First-principles data

When perovskite CrInO3 is calculated with r2SCAN+U, the largest atomic moment is 2.41 μB, the magnetisation is 0.00 T and the lead of parallel spins over the best other order is -16.6 meV per magnetic atom. In the lab, CrInO3 (Pnma) shows an ordered moment of 2.5 μB (for Cr, at 1.5 K, by neutron diffraction, on a polycrystal). We ran r2SCAN+rVV10 on AuCrSnTe5 in P2/m and found that its largest atomic moment is 3.17 μB, its magnetisation is 0.00 T, its size of the spin polarisation at Fermi level is 0.00 % and its lead of parallel spins over the best other order is -44 meV per magnetic atom. When triclinic ZrY4Si in P-1 is calculated with r2SCAN, the largest atomic moment is 0.40 μB, the magnetisation is 0.00 T, the size of the spin polarisation at Fermi level is 1 % and the lead of parallel spins over the best other order is -45 meV per magnetic atom. When Mn4Al2B4PoO12 in I-42m is calculated with r2SCAN+U, the largest atomic moment is 4.10 μB, the magnetisation is 0.00 T and the lead of parallel spins over the best other order is -13 meV per magnetic atom. When monoclinic FeAgF5 in C2/m is calculated with HSE06, the largest atomic moment is 4.07 μB, the magnetisation is 0.00 T and the lead of parallel spins over the best other order is -128 meV per magnetic atom. We ran r2SCAN on Ba2In2SnN4 in P-1 (remark: the magnetic order is undecided) and found that its largest atomic moment is 0.08 μB, its magnetisation is 0.01 T and its size of the spin polarisation at Fermi level is 4 %. We ran r2SCAN on orthorhombic Y2La3Si5 in Cmcm (remark: the magnetic order is undecided) and found that its largest atomic moment is 0.18 μB, its magnetisation is 0.00 T, its size of the spin polarisation at Fermi level is 0.00 % and its lead of parallel spins over the best other order is -2 meV per magnetic atom. We ran r2SCAN on cubic TiRh4Sc3Te4 in P-43m and found that its largest atomic moment is 0.90 μB, its magnetisation is 0.05 T, its size of the spin polarisation at Fermi level is 97 % and its lead of parallel spins over the best other order is 22 meV per magnetic atom. We ran r2SCAN+rVV10 on monoclinic VPtSbS6 in C2/m (remark: the magnetic order is undecided) and found that its largest atomic moment is 1.47 μB, its magnetisation is 0.00 T, its size of the spin polarisation at Fermi level is 0.00 % and its lead of parallel spins over the best other order is -2 meV per magnetic atom. When tetragonal Al2InMn in P4_2/mnm is calculated with r2SCAN, the largest atomic moment is 2.42 μB, the magnetisation is 0.00 T, the size of the spin polarisation at Fermi level is 0.00 % and the lead of parallel spins over the best other order is -152 meV per magnetic atom. We ran r2SCAN+U+rVV10 on CoCrF7 in I4/m and found that its largest atomic moment is 3.10 μB, its magnetisation is 0.00 T and its lead of parallel spins over the best other order is -81 meV per magnetic atom. When trigonal TaSc2FeS6 in P31m is calculated with r2SCAN+rVV10, the largest atomic moment is 3.03 μB, the magnetisation is 0.00 T, the size of the spin polarisation at Fermi level is 0.00 % and the lead of parallel spins over the best other order is -17 meV per magnetic atom. We ran r2SCAN+rVV10 on trigonal IrRuTeO6 in P312 and found that its largest atomic moment is 0.59 μB, its magnetisation is 0.12 T, its size of the spin polarisation at Fermi level is 92 % and its lead of parallel spins over the best other order is 8 meV per magnetic atom. When orthorhombic TiHf2O5 in Pbca is calculated with r2SCAN+U, the largest atomic moment is 1.07 μB, the magnetisation is 0.00 T and the lead of parallel spins over the best other order is -340 meV per magnetic atom. When hexagonal MoF4 in P6_3/m is calculated with r2SCAN+U+rVV10, the largest atomic moment is 0.98 μB, the magnetisation is 0.00 T and the lead of parallel spins over the best other order is -42 meV per magnetic atom. We ran r2SCAN on Ba3H4 in P63/mcm (remark: the magnetic order is undecided) and found that its largest atomic moment is 0.06 μB, its magnetisation is 0.11 T and its size of the spin polarisation at Fermi level is 50 %.